First-principles data

LDA run on ordered Ga₀.₆Al₀.₄Sb (space group R3m, #160), +1.5% uniaxial strain along [1-100] finished: calculated Eg = 0.24 eV; vs experiment: Ga0.6Al0.4Sb (alloy, F-43m): band gap 1.16 eV (300 K, cast ingot, p-type 8.6e17 to 2.8e18 cm-3, optical)
r2SCAN run on barium aluminum zirconium oxide BaAl₂ZrO₆ (space group R32, #155) finished: me* = 1.04 m_e
PBE run on ordered Sc₀.₂Ga₀.₄Al₀.₄N (space group C2/m, #12) finished: calculated min. direct gap = 2.289 eV
optB88-vdW run on dhcp Al, at 3 GPa finished: mean atomic volume = 16.1 Å³/atom; vs experiment: Al (Fm-3m) at ambient pressure: volume 16.60 Å³/atom (diffraction)
revTPSS run on ordered MgTe₀.₅Se₀.₅ (space group P6̄m2, #187) finished: calculated Eg = 1.38 eV
RPBE run on fluorite SrCl2 (space group Fm-3m), on the lattice of BaCl2 finished: calculated Eg = 4.89 eV; vs experiment: unstrained SrCl2 (Fm-3m): band gap 7.5 eV (Cl K and L2)
MACE-MPA-0 (machine-learned potential) run on cadmium cobalt oxide CdCoO₂ (space group P4̄m2, #115), -1% uniaxial strain along [110] finished: mean atomic volume = 14.4 Å³/atom
r²SCAN+rVV10 run on C₇Si₅ (space group Amm2, #38) finished: mean density of states in a window of roughly ±0.4 eV centred on EF = 0.206 states/eV per atom
r2SCAN run on InAl6PAs6 (space group Imm2) finished: calculated Eg = 1.62 eV
r2SCAN run on calcium bismuth arsenide Ca₄BiAs (space group I4mm, #107) finished: E_form = -1.01 eV/atom
HSE03 run on YLu3Ni4Sb4 (space group P-43m) finished: calculated min. direct gap = 0.264 eV
RPBE run on strontium hafnium titanium oxide Sr₃HfTi₂O₉ (space group Cmmm, #65) finished: calculated Eg = 2.30 eV
HSEsol run on BiScSe₂Te, freestanding sheet finished: calculated Eg = 1.21 eV
LDA run on sodium bismuth chloride NaBiCl₄, freestanding sheet, +2% biaxial strain in its plane finished: electron affinity (EA) = 5.08 eV
WC run on molybdenum ruthenium platinum silicide Mo₃RuPt₂Si₃ (space group P3m1, #156) finished: calculated Eg = 0.00 eV
PBE+D3(BJ) run on S₄Se₄W₃Zr (space group P6̄m2, #187), -1.2% biaxial strain in the (0001) plane finished: mean atomic volume = 19.1 Å³/atom
LDA run on rock-salt PbTe (remark: without LO-TO splitting) finished: maximum zone-center phonon frequency (no LO-TO splitting) = 49 cm⁻¹; vs experiment: highest zone-centre phonon 31.69 cm⁻¹ (300 K, zone-centre TO phonon)
LDA (VWN) run on Cu-In-Bi compound Cu₂In₂Bi (space group P3m1, #156) finished: mean density of states in a window of roughly ±0.2 eV centred on EF = 0.398 states/eV per atom
r2SCAN run on ordered Cd₀.₅Zn₀.₅SnO₃ (space group R3, #146) finished: me* = 0.21 m_e
PBE run on WIr3O8 (space group C2/m) finished: calculated Eg = 0.00 eV
MACE-MPA-0 (machine-learned potential) run on NiAgCu2 (space group R3m), -2% uniaxial strain along [0001] finished: mean atomic volume = 13.2 Å³/atom
PBEsol run on PdHg2Zn (space group Pmm2), +3% biaxial strain in the (001) plane, other dimensions held finished: average nearest-neighbor distance = 2.799 Å, d_min(Hg–first shell) = 2.832 Å, longest Hg–neighbour distance in the first coordination sphere = 3.178 Å
PBEsol run on TiRu (space group Pm-3m), on the lattice of ZrRu (remark: doubtful) finished: mean magnitude of the group velocity on the Fermi surface = 5.202 10⁵ m/s
PBE run on ordered Ga₀.₅Al₀.₅P (space group R3m, #160) finished: mean atomic volume = 20.9 Å³/atom